PET-OMat-S (machine-learned potential) predicts that Mn4NaO8 [R-3m] (remark: without LO-TO splitting) has a maximum zone-center phonon frequency (no LO-TO splitting) of 578 cm⁻¹.
MACE-MPA-0 (machine-learned potential) predicts that TiKS2 [R-3m] (+3% biaxial strain in the (11-20) plane, other dimensions held) has a strain energy per atom of 13.95 meV per atom and a mean in-plane normal stress in the tension-positive convention of 3.274 GPa.
rSCAN predicts that Ta3Ga2 [P4/mbm] has a DOS within ~0.2 eV of E_F of 0.306 states/eV per atom.
DFT (PBEsol) gives tetragonal chromium monoboride (-1.5% uniaxial strain along [100]) a DOS within ~0.2 eV of E_F of 0.512 states/eV per atom and a strain energy per atom of 3.066 meV per atom.
DFT (PBEsol) predicts that AlInCdO4 [R3m] (-0.75% biaxial strain in the (0001) plane) has a hole effective mass (harmonic mean over directions) of 2.416 m₀, a strain energy per atom of 1.019 meV per atom and a mean in-plane normal stress in the tension-positive convention of -1.774 GPa.
DFT (PBEsol) gives TiVGa5 [Pmc21] (+2% biaxial strain in the (010) plane) a calculated bandgap of 0.00 eV.
DFT (PBE) predicts that ErNaS2 [R-3m] has a largest on-site spin moment of 2.717 μ_B.
Tersoff (force field) gives 3C-silicon carbide (+2% uniaxial strain along [001]) a lowest optical phonon frequency at Γ (imaginary shown as negative) of 945.9 cm⁻¹.
PET-OMat-S (machine-learned potential) predicts that Mo [Im-3m] (started as Fmmm) has a volume of 15.8 Å³/atom. Experiment gives it a volume of 15.57 Å³/atom (diffraction).
DFT (PBE) gives a free-standing 2D crystal of MoWTe4 an EA of 3.70 eV.
HSE06 hybrid DFT gives a free-standing 2D crystal of Sn2S3Se (+3% uniaxial strain along a shortest lattice vector) an ionisation energy of 7.00 eV.
DFT (PBEsol) gives gadolinium oxysulfide (Gd2O2S) [I4/mmm] a volume of 16.9 Å³/atom. Measurements on Gd2O2S (P-3m1) find a volume of 17.15 Å³/atom (293 K, diffraction).
PBE+D3(BJ) gives Janus SnSSe [P3m1] an a of 3.754 angstrom, a c-axis lattice parameter of 5.907 angstrom, a crystal density of 5.293 g/cm^3 and a mean distance to the closest neighbouring atom of 2.643 angstrom.
SevenNet-l3i5 (machine-learned potential) gives BiAlSn2O6 [Fm-3m] an E_form of -1.28 eV/atom.
PBE+D3 predicts that SnSiO4 [Pmn2_1] (+1% biaxial strain in the (001) plane, other dimensions held) has a calculated bandgap of 1.50 eV.
PBE+D3(BJ) predicts that VWSSe3 [P3m1] (on the lattice of TaWSSe3) has a DOS within ~0.2 eV of E_F of 0.194 states/eV per atom, a degree of spin polarisation around E_F of -39.93 % and a largest on-site spin moment of 0.898 μ_B.
DFT (PBEsol) gives Nb4ZrC2N3 [R3m] (-0.8% biaxial strain in the (0001) plane) a (0001) out-of-plane strain of 0.766 %.
HSE06 hybrid DFT predicts that calcium titanate (CaTiO3) [P4mm] has a calculated E_g (direct) of 4.512 eV. In experiments on CaTiO3 (orthorhombic perovskite, Pnma), the smallest direct gap is 3.5 eV (Gamma-Gamma, approximate).
DFT (PBEsol) gives nickel diselenide (NiSe2) [Pa-3] a volume of 16.5 Å³/atom. Measurements on it find a volume of 17.67 Å³/atom (diffraction).
DFT (PBE) predicts that ZnCdS2 [R3m] has a crystal density of 4.348 g/cm^3, a mean distance to the closest neighbouring atom of 2.411 angstrom, an a of 4.013 angstrom, a c-axis lattice parameter of 19.87 angstrom and a mean distance between the sulfur site and the 4 closest atoms of 2.469 angstrom.
DFT (PBEsol) gives a free-standing 2D crystal of Ge2SSe (+2% uniaxial strain in its plane, at right angles to a shortest lattice vector, other dimensions held) a calculated E_g (direct) of 1.187 eV.
DFT (PBE) predicts that Zn3S2Se [P3m1] (+4.5% biaxial strain in the (0001) plane, other dimensions held) has an effective mass of electrons of 0.12 m₀.
RPBE gives RhRuCr6N2 [P4/mmm] a calculated bandgap of 0.00 eV.
non-SCC DFTB (tight binding) predicts that silica (SiO2) [Ama2] (+2% biaxial strain in the (100) plane) has a volume of 14.7 Å³/atom. When unstrained SiO2 (P3121) is measured, the volume is 12.56 Å³/atom (diffraction).